Simulation summary

| Formula | Space group | Functional | Remark | Total magnetic moment per atom [μB per atom] | observed |
|---|---|---|---|---|---|
| MoPt2-type Pt2V | Immm | HSEsol | in its own antiferromagnetic order | 0.00 | - |
| rutile iron(II) fluoride | - | PBE+U | in its own antiferromagnetic order | 0.00 | FeF2 (amorphous): saturation moment per atom = 1.3 μB (film, approximate; saturated at high field, below 21 K, magnetization) |
| intermetallic ZrAu2 | I4/mmm | GGA-PBE | - | 0.00 | - |
| EuCd2P2 | P-3m1 | HSE06+D3 | - | 1.40 | saturation moment per atom = 1.38 μB (trigonal CaAl2Si2-type, 1.8 K, magnetometry) |
| Eu3Sb4S9 | Pnma | r²SCAN+D3 | - | 1.29 | - |
| perovskite TiYO3 | - | RPBE | - | 0.20 | saturation moment per atom = 0.166 μB (single crystal) |
| Heusler Ni2VSn | Fm-3m | OFR2 | in its own antiferromagnetic order | 0.00 | - |
| PdCrO2 | R-3m | RPBE | in its own antiferromagnetic order | 0.00 | - |